First-principles data

| Crystal | Symmetry | experiment | Theory | Eg (r2SCAN+SOC) [eV] |
|---|---|---|---|---|
| Fr3Br2Cl | P-3m1 | - | r²SCAN + spin-orbit coupling | 4.33 |
| orthorhombic AlAuS₂ | Ibam, no. 72 | - | r²SCAN + spin-orbit coupling | 1.43 |
| C6H2NF5 | Cc | - | r²SCAN + spin-orbit coupling | 2.92 |
| orthorhombic ScTlP₂S₆ | Fdd2, no. 43 | - | r²SCAN + spin-orbit coupling | 2.59 |
| tetragonal Mg₃Rb₄Br₁₀ | I4/mmm, no. 139 | - | r²SCAN + spin-orbit coupling | 3.82 |
| orthorhombic AlCuLa₂S₅ | Cmc2₁, no. 36 | - | r²SCAN + spin-orbit coupling | 1.36 |
| tetragonal NaCsPo | P4/nmm, no. 129 | - | r²SCAN + spin-orbit coupling | 1.32 |
| LT-zirconium(IV) molybdate | - | - | r²SCAN + spin-orbit coupling | 3.62 |
| Ba2InO3F | P4/nmm | band gap 4.28 eV (powder, diffuse reflectance) | r²SCAN + spin-orbit coupling | 2.83 |
| triclinic C₂₆H₃₂N₄O₈Zn | P1̄, no. 2 | - | r²SCAN + spin-orbit coupling | 2.19 |
| Na3InF6 | R-3 | - | r²SCAN + spin-orbit coupling | 6.23 |
| FrLi3Cl4 | Cmcm | - | r²SCAN + spin-orbit coupling | 5.95 |